DFT results

Task: estimate the r2SCAN result for Be2 Ge1 P4 Si1 (I-4).
Answer: electronic permittivity 9.15, ionic permittivity 1.18, refractive index 3.02, birefringence 0.006, reflectance below the gap 0.253 and electronic polarisability 23.8 Å³ per formula unit

Q: What does r2SCAN+U and HSE06 give for H2 Na2 Ni3 O10 P2 (C2/m)?
A: The electronic permittivity is 2.88, the ionic permittivity is 8.98, the refractive index is 1.70, the birefringence is 0.030, the reflectance below the gap is 0.067 and the electronic polarisability is 17.8 Å³ per formula unit.

Q: What does HSE06 give for C4 N6 Zn1 (Pnma)?
A: The electronic permittivity is 2.68, the refractive index is 1.64, the birefringence is 0.285, the reflectance below the gap is 0.058 and the electronic polarisability is 14.1 Å³ per formula unit.
As measured, Zn(N(CN)2)2 (phase not stated) has a refractive index of 1.698 (single crystal, at 589 nm, middle principal value).

Task: estimate the r2SCAN and r2SCAN+rVV10 result for cubic CsCdCl3.
Answer: electronic permittivity 3.21, ionic permittivity 6.07, refractive index 1.79, birefringence 0.000, reflectance below the gap 0.080 and electronic polarisability 14.4 Å³ per formula unit
When CsCdCl3 (P63/mmc) is measured, the refractive index is 1.75 (at 589 nm, along c, grain immersion in white light).

Q: What does r2SCAN give for O4 Si1 Zn2 (I-42m)?
A: The electronic permittivity is 3.03, the ionic permittivity is 3.43, the refractive index is 1.74, the birefringence is 0.011, the reflectance below the gap is 0.073 and the electronic polarisability is 8.29 Å³ per formula unit.
Experiment gives O4 Si1 Zn2 (rhombohedral, R-3) a size of the birefringence of 0.02. Experiment gives O4 Si1 Zn2 (willemite, R-3) a refractive index of 1.69 (at 589 nm, single value).

Task: estimate the r2SCAN result for O7 Sm3 Ta1 (C2221).
Answer: electronic permittivity 4.31, ionic permittivity 18.8, refractive index 2.08, birefringence 0.039, reflectance below the gap 0.122 and electronic polarisability 19.5 Å³ per formula unit

Task: estimate the r2SCAN result for CaHPO4 (P1).
Answer: electronic permittivity 2.68, ionic permittivity 5.50, refractive index 1.64, birefringence 0.038, reflectance below the gap 0.058 and electronic polarisability 6.62 Å³ per formula unit
Measurements on CaHPO4 (monetite, P-1) find a refractive index of 1.614 (at 589 nm, single listed index).

Task: estimate the r2SCAN result for AgMgVO4 (I-4).
Answer: electronic permittivity 3.42, ionic permittivity 3.41, refractive index 1.85, birefringence 0.085, reflectance below the gap 0.089 and electronic polarisability 11.5 Å³ per formula unit